double perovskite Ba2CaTeO6 by r2SCAN+rVV10 → volume 15 Å³/atom
InAlSn in P3, #143 by r2SCAN meta-GGA → volume 27 Å³/atom
Fe4GeP3 in Pm, #6 by r2SCAN meta-GGA → volume 12 Å³/atom
CuTaF6 in R-3 by r2SCAN+U → volume 14 Å³/atom
MnFeCo2 in Pmm2, #25 by OFR2 → volume 10 Å³/atom
Fe3WO6 in R-3, #148 by r2SCAN+U → volume 11 Å³/atom
LiCaP in P63/mmc by r2SCAN meta-GGA → volume 19 Å³/atom
CuCd3O4 in Pmma by r2SCAN+U → volume 12 Å³/atom
Cd3SeS2 in Cmc2_1, #36 by r2SCAN+rVV10 → volume 26 Å³/atom
Ti3Nb2Mn5 in Amm2, #38 by r2SCAN meta-GGA → volume 15 Å³/atom
Ba2Mn2ZnAs2Te2 in P-4m2 by r2SCAN+rVV10 → volume 27 Å³/atom
TbSn3Bi5 in R3m by r2SCAN+rVV10 → volume 34 Å³/atom
LiLaHf2N4 in Immm, #71, treated as non-magnetic by r2SCAN meta-GGA → volume 13 Å³/atom
Ga2CrO5 in P2/m, #10 by r2SCAN+U+rVV10 → volume 11 Å³/atom
CrSn3P4 in P1, #1 by r2SCAN+rVV10 → volume 20 Å³/atom
Ce2ReOs3 in P6_3/mmc, #194 by r2SCAN meta-GGA → volume 18 Å³/atom
Cu2Hg2SiSe5 in Cc, #9 by r2SCAN+rVV10 → volume 23 Å³/atom
CaC2As2 in Pm by r2SCAN meta-GGA → volume 18 Å³/atom
ZrTaCo2 in P21/m by DFT (PBEsol) → volume 15 Å³/atom
Ba2Fe6O11 in C2, #5 by HSE06 hybrid DFT → volume 15 Å³/atom [measured: Ba2Fe6O11 (Pnnm): volume 13.97 Å³/atom (diffraction)]
Tc5RuSb in P-1, #2 by r2SCAN meta-GGA → volume 17 Å³/atom
Sn2Se3 in R-3m, #166 by r2SCAN+rVV10 → volume 26 Å³/atom
Mo2O2BrCl5 in Pc by r2SCAN+U+rVV10 → volume 23 Å³/atom
RuAu3P3 in P2_1/c, #14 by r2SCAN+rVV10 → volume 17 Å³/atom
CrRuTe3 in P-31c, #163 by r2SCAN+rVV10 → volume 23 Å³/atom
IrSF in Pbcn, #60 by r2SCAN+rVV10 → volume 14 Å³/atom
TiTaF7 in P2_1, #4 by r2SCAN+U+rVV10 → volume 12 Å³/atom
La2Mg3N4 in P-3m1 by r2SCAN meta-GGA → volume 15 Å³/atom
Au4MoO4 in Pca2_1, #29 by r2SCAN meta-GGA → volume 15 Å³/atom
ScAlTiO5 in Pnnm, #58 by r2SCAN meta-GGA → volume 13 Å³/atom
HfCo6Pd8 in P-3, #147 by r2SCAN meta-GGA → volume 14 Å³/atom
Zn2V2O7 in P-1, #2 by r2SCAN meta-GGA → volume 12 Å³/atom [measured: Zn2V2O7 (C2/m): volume 12.71 Å³/atom (diffraction)]